DFT results

PBE predicts that Pr2FeGe5Si (C2/m) has a V/N of 20 Å³ per atom.

RPBE gives YZnSn (Imma) a density of states within about 0.2 eV of the Fermi energy of 0.581 states/eV per atom.

PBEsol gives ordered In0.25Ga0.5Al0.25Sb (Cm, monoclinic) (6 GPa) a cell parameter a of 14.15 Å, a b-axis lattice constant of 4.261 Å, a length of lattice vector c of 7.360 Å, a ρ_calc of 5.840 g cm⁻³, a mean nearest-neighbour (NN) spacing of 2.584 Å and a minimum first-shell distance around In of 2.695 Å.

PET-OMat-S (machine-learned potential) gives Li2Be2CTe (P4mm, tetragonal) (15 GPa) a V/N of 11 Å³ per atom.

r2SCAN predicts that RuIn3 (P42/mnm, tetragonal) (+2.4% biaxial strain parallel to (001)) has a strain energy per atom of 11.22 meV/atom and an average in-plane stress (σxx + σyy)/2 (tensile > 0) of 3.260 GPa.

PBE gives a 2D sheet of ordered WSe0.5Te1.5 (uniaxially strained in-plane by +3%, normal to a shortest lattice vector) a calculated energy gap of 1.0 eV.

MACE-MPA-0 (machine-learned potential) predicts that InGaAlSb3 (P3m1, trigonal) has a V/N of 32 Å³ per atom.

MACE-MPA-0 (machine-learned potential) predicts that Cd3Ga2O6 (R3m, rhombohedral) (-3% strain applied along the [11-20] axis) has a V/N of 14 Å³ per atom.

rev-vdW-DF2 gives CSi3 (Pm, monoclinic) a density of states within about 0.4 eV of the Fermi energy of 0.139 states/eV per atom.

r2SCAN predicts that ordered Ge0.5Si0.5O2 (P63, hexagonal) has a V/N of 16 Å³ per atom.

HSE06@PBE predicts that LaBiGa2O6 (P4/mmm, tetragonal) (9 GPa) has a calculated minimum direct band gap of 4.462 eV.

LDA predicts that Cs2NaYCl6 (P4/mmm) (at 8 GPa) has a V/N of 24 Å³ per atom. When Cs2NaYCl6 (Fm-3m) at ambient pressure is measured, the volume is 30.97 Å³/atom (diffraction).

HSE06@PBE gives a 2D sheet of GaSe (gallium(II) selenide) a calculated minimum direct band gap of 3.102 eV.

PET-MAD-S 1.6 (machine-learned potential) gives Cs2FBr (R-3m, rhombohedral) (remark: without LO-TO splitting) a highest-frequency Γ mode without LO–TO splitting of 155 cm-1.

PBE+U predicts that Mn2CoF9 (P-3m1) has a net spin moment of 1.0 μB/atom.

PBE predicts that PbTiO3 (Amm2) (-2% biaxial strain in the (001) plane) has a calculated minimum direct band gap of 2.748 eV.

PET-OMAD-S+D3(BJ) (machine-learned potential) gives InGaAlP3 (Cm) (Cm order with 71% unlike pairs) a V/N of 21 Å³ per atom.

revPBE predicts that PtCoNi2Si4 (Pm) has an E_f of -0.5 eV atom⁻¹.

PET-OMat-S (machine-learned potential) predicts that CsCl-type MnZn has a compression modulus of 85 GPa.

PBEsol gives ordered Sn0.2Ge0.2Si0.6 (R3m, rhombohedral) (+1% biaxial strain parallel to (0001)) a cell parameter a of 4.068 Å, a length of lattice vector c of 49.26 Å, a ρ_calc of 3.889 g cm⁻³, a mean nearest-neighbour (NN) spacing of 2.419 Å, a minimum first-shell distance around Sn of 2.537 Å and a longest Sn–X distance (X = first-shell neighbor) of 2.642 Å.

PBEsol predicts that AlGaMgO4 (R3m) (at 9 GPa) has a relative volume change of -4.414 %.

PBE gives ordered PbHf0.5Zr0.5O3 (P4/mmm, tetragonal) an E_f of -2.5 eV atom⁻¹.

PBEsol predicts that L10 NiPt (P4/mmm, tetragonal) has a basal-plane ρλ of 4.630 10⁻¹⁶ Ω m² and a c-axis resistivity–mean free path product of 3.357 10⁻¹⁶ Ω m².

LDA predicts that TaVSi4 (P2, monoclinic) (+1% biaxial strain parallel to (001)) has a cell parameter a of 4.656 Å, a b-axis lattice constant of 12.93 Å, a length of lattice vector c of 4.625 Å, a ρ_calc of 7.112 g cm⁻³, a mean nearest-neighbour (NN) spacing of 2.505 Å and a minimum first-shell distance around Si of 2.458 Å.

rev-vdW-DF2 gives ordered Ge0.5Sn0.5BrI (R3m, rhombohedral) (+2.4% strain applied along the [1-100] axis) a calculated minimum direct band gap of 1.703 eV.

PBE gives Pb5Zr3Ti2O15 (R3m) (+1.2% biaxial strain in the (0001) plane) a cell parameter a of 5.882 Å, a length of lattice vector c of 36.04 Å, a ρ_calc of 7.592 g cm⁻³, a mean nearest-neighbour (NN) spacing of 2.079 Å, a minimum first-shell distance around O of 1.879 Å and a longest O–X distance (X = first-shell neighbor) of 2.452 Å.

PBE predicts that InAlO3 (R32, rhombohedral) (-1.5% biaxial strain parallel to (11-20)) has a calculated energy gap of 2.4 eV.

PBE gives TiTaAl6 (Cmmm, orthorhombic) (-3% biaxial strain parallel to (001)) a density of states within about 0.2 eV of the Fermi energy of 0.300 states/eV per atom.

r2SCAN gives Ru2Ge3 (P-4c2, tetragonal) (+1.5% biaxial strain parallel to (001)) a hole conductivity effective mass (directional harmonic mean) of 0.293 m0, a strain energy per atom of 6.881 meV/atom and an average in-plane stress (σxx + σyy)/2 (tensile > 0) of 4.894 GPa.

HSEsol predicts that TiHf2O6 (C222, orthorhombic) has a calculated minimum direct band gap of 6.122 eV.

optB88-vdW predicts that GaAl2BN4 (Pm, monoclinic) (remark: doubtful: it includes the strain energy of another functional's geometry) has an E_f of -1.2 eV atom⁻¹.

PBE predicts that MnFe2Co8Ni (Cmm2, orthorhombic) (-3.6% biaxial strain parallel to (001), zero out-of-plane strain) has a net spin moment of 1.6 μB/atom.